{"formula": "In2GaScO6", "sg": "#146", "xc": "DFT-PBEsol", "volume per atom [Å3/atom]": 11.6}
{"formula": "monoclinic zirconium oxide", "xc": "MACE-MPA-0 (machine-learned potential)", "volume per atom [Å3/atom]": 12.3, "lab value": "volume = 11.70 Å³/atom (diffraction)"}
{"formula": "Ga2S2Te", "sg": "#109", "case": "neutral Ga_i, 30 atoms/cell", "xc": "DFT-PBEsol", "calculated largest energy gap near the Fermi level [eV]": 0.751, "calculated energy separation between the highest filled and lowest empty states [eV]": 0.000}
{"formula": "PtCoGeSi(010) slab", "sg": "#26", "case": "12.1 Å thick film", "xc": "DFT-PBEsol", "D(E) averaged from about 0.2 eV below to about 0.2 eV above EF [states/eV per atom]": 0.351}
{"formula": "TaHf2C3(001) slab", "sg": "#139", "case": "6.9 Å thick film", "xc": "DFT-PBEsol", "WF [eV]": 3.48}
{"formula": "SnPb2Mg3Se6", "sg": "C2/m", "case": "(010) surface, 18.5 Å film", "xc": "DFT-PBE", "surface energy [J/m2]": 0.40}
{"formula": "ZnGeN2", "sg": "R3m", "case": "(11-20) surface, 4.8 Å film", "xc": "r2SCANh", "calculated band gap [eV]": 1.40, "lab value": "bulk ZnGeN2 (Pna21): band gap = 3.4 eV (photoluminescence)"}
{"formula": "SnSi4", "sg": "#8", "case": "Al_Sn (site 2 of 2), substituted fraction x = 1/6", "xc": "PET-OMat-S (machine-learned potential)", "substitution energy E_sub [eV]": -0.16}
{"formula": "BaPb", "sg": "Cmcm", "case": "(010) surface, 6.5 Å film", "xc": "PW91", "D(E) averaged from about 0.2 eV below to about 0.2 eV above EF [states/eV per atom]": 0.282}
{"formula": "CdTi2", "sg": "#139", "case": "neutral Vac_Cd, 27 atoms/cell", "xc": "DFT-PBE", "D(E) averaged from about 0.4 eV below to about 0.4 eV above EF [states/eV per atom]": 0.840}
{"formula": "I-copper tungsten sulfide", "case": "nanosheet, 2-layer stack", "xc": "r2SCAN+D3(BJ)", "electron affinity [eV]": 4.14}
{"formula": "GaZnMgCuS4", "sg": "#82", "xc": "DFT-PBE", "volume per atom [Å3/atom]": 20.5}